First-principles data

optB86b-vdW predicts that FeRh₂Ga₃ (P4/mmm) has a formation energy from the elements of -0.5 eV atom⁻¹.
r2SCAN predicts that ordered In₀.₅Ga₀.₅P (Cmmm) has a formation energy from the elements of 0.3 eV atom⁻¹.
vdW-DF-C09 gives Sr₂CuFeO₃Se (P4/nmm) (remark: doubtful: it includes the strain energy of another functional's geometry) a formation energy from the elements of -2.0 eV atom⁻¹.
rev-vdW-DF2 gives InGeS₃ (C2/m) a formation energy from the elements of -0.5 eV atom⁻¹.
SCAN+rVV10 gives ZnPtSn (F-43m) a formation energy from the elements of -0.6 eV atom⁻¹.
r2SCAN gives Co₄Ga₃Sn (R3̄m) a formation energy from the elements of -0.1 eV atom⁻¹.
RPA@r2SCAN predicts that LiPd2In (Fm-3m) (remark: doubtful: it includes the strain energy of another functional's geometry) has a formation energy from the elements of -0.6 eV atom⁻¹.
MACE-MPA-0 (machine-learned potential) predicts that AuMnS₂ (C2/c) has a formation energy from the elements of -0.4 eV atom⁻¹.
PBEsol predicts that Ba₂Ca₂As₂O (I4/mmm) has a formation energy from the elements of -1.8 eV atom⁻¹.
r2SCAN predicts that M-yttrium tantalate has a formation energy from the elements of -3.6 eV atom⁻¹. In the lab, it shows a formation enthalpy of -2067 kJ/mol (powder, 298 K, oxide melt solution calorimetry).
r2SCAN-L predicts that In2Tl2Al3Sb7 (R3m) (remark: doubtful: it includes the strain energy of another functional's geometry) has a formation energy from the elements of -0.1 eV atom⁻¹.
HSE06 predicts that Na2Li2CaBi2 (R-3m) has a formation energy from the elements of -0.7 eV atom⁻¹.